Calculated properties

| Crystal | Space group | System | Functional | Remark | Result | expt. |
|---|---|---|---|---|---|---|
| Zr2AuGa | P4/mmm | - | LDA | - | enthalpy of formation -0.63 eV atom⁻¹ | - |
| Ba₂AuCu | R3m | -2.4% axial strain in the [11̄00] direction | PBEsol | - | density of states N(E) averaged over approximately EF ± 0.2 eV 0.675 states/eV per atom; mean Fermi speed 3.487 10⁵ m/s; ΔE vs. the undeformed cell 2.455 meV per atom; σ_uniaxial (tensile > 0) -0.874 GPa | - |
| HfMo₄ | R3̄m | - | HISS | - | calculated energy gap 0.00 eV | - |
| HfCoNiSi2 | I-4m2 | - | PET-OMat-S (machine-learned potential) | - | enthalpy of formation -0.74 eV atom⁻¹ | - |
| LaGaSe₂ | P2₁/m | - | PBEsol | - | enthalpy of formation -1.39 eV atom⁻¹ | - |
| LaPb2 | I41/amd | - | LDA | - | density of states N(E) averaged over approximately EF ± 0.2 eV 0.477 states/eV per atom | - |
| MgScB4 | Pmmm | 1 + 1 superlattice | RPA@r2SCAN | - | enthalpy of formation -0.53 eV atom⁻¹ | - |
| La₃Fe₂RuCo₆ | C2/m | - | HSE12 | - | mean atomic volume 20.2 Å³/atom | - |
| TiMoGe₂Si₂ | Amm2 | +2% axial strain in the [001] direction | r2SCAN | - | distance from silicon to the furthest atom in its first coordination sphere 2.774 angstrom; average transverse strain -0.444 % | - |
| beta-gold monoselenide | - | - | optB88-vdW | - | mean atomic volume 23.7 Å³/atom | volume 23.02 Å³/atom (diffraction) |
| ScTiFe₄ | F4̄3m | - | HSE06 | doubtful | net magnetization 1.21 μB per atom | - |
| Ta₂VCN₂ | Pm | - | PET-OMAD-S (machine-learned potential) | - | lowest optical phonon frequency at Γ (imaginary shown as negative) 140.9 cm⁻¹ | - |
| BaRh2GaAs | I4mm | -1% biaxial strain in the (100) plane | HSE06 | - | density of states N(E) averaged over approximately EF ± 0.2 eV 0.204 states/eV per atom; ΔE vs. the undeformed cell 1.762 meV per atom; average in-plane stress (σxx + σyy)/2 (tensile > 0) -1.322 GPa | - |
| Rh₄Sn₃Pb₅ | P4̄3m | -1.2% axial strain in the [110] direction | SevenNet-l3i5 (machine-learned potential) | - | mean atomic volume 24.0 Å³/atom | - |
| Li₂Na₂HfTe₄ | C222 | - | HISS | without LO-TO splitting | highest-frequency Γ mode without LO–TO splitting 470 cm⁻¹ | - |
| Zn2GeSiN4 | I-42m | -1% uniaxial strain along [001] | GW (G0W0@r2SCAN) | - | calculated energy gap 3.40 eV | - |
| BaCo₂F₆ | P3̄1m | +2.4% axial strain in the [112̄0] direction | r2SCAN | - | net magnetization 0.67 μB per atom | - |
| BaSiTe₃ | P1̄ | - | r2SCANh | - | calculated lowest direct band-gap energy E_dir 2.024 eV | - |
| Sc2CoIn | P4/mmm | -1.5% biaxial strain in the (100) plane | WC | - | density of states N(E) averaged over approximately EF ± 0.2 eV 0.496 states/eV per atom; mean Fermi speed 4.169 10⁵ m/s; spin polarization near the Fermi level 13.98 %; maximum local spin moment 0.921 μB | - |
| RuZnGaAl | F-43m | - | LDA | - | density of states N(E) averaged over approximately EF ± 0.2 eV 0.498 states/eV per atom; mean Fermi speed 5.804 10⁵ m/s | - |
| HgPtCl₆ | C2/m | - | r2SCAN+D3(BJ) | - | mean atomic volume 24.6 Å³/atom | - |
| Ga2TeSe | P4mm | - | PBEsol | without LO-TO splitting | highest-frequency Γ mode without LO–TO splitting 170 cm⁻¹ | - |
| Ga₂TaBiO₈ | Cmmm | - | r2SCAN | - | harmonic average of the effective mass of holes over crystal directions 1.625 m_e | - |
| Hg₅MgS₄Te₂ | P3m1 | - | r2SCAN | - | lowest optical phonon frequency at Γ (imaginary shown as negative) 12.77 cm⁻¹ | - |